DFT results

According to SevenNet-l3i5 (machine-learned potential), tetragonal CoFePd3Ni3 in P-4m2 has an elastic constant C44 of 86.23 GPa, a Poisson's ratio (Hill average) of 0.305, a longitudinal speed of sound in a polycrystal of 4.559 km/s, a transverse speed of sound in a polycrystal of 2.413 km/s and an elastic Debye temperature of 343.0 K. At the PBEsol level, trigonal tellurium (remark: doubtful) shows an elastic constant C44 of 58.22 GPa, a Poisson's ratio (Hill average) of 0.256, a longitudinal speed of sound in a polycrystal of 3.659 km/s, a transverse speed of sound in a polycrystal of 2.097 km/s and an elastic Debye temperature of 217.3 K. In the lab, Te (P3121) shows a C44 of 32.7 GPa (trigonal, single crystal, 298 K), a Poisson's ratio of 0.33 (hexagonal), a longitudinal speed of sound of 2610 m/s, a transverse speed of sound of 1.41 km/s (polycrystal, 98% dense, ultrasonic pulse-echo) and a Debye temperature of 153 K (low-temperature value).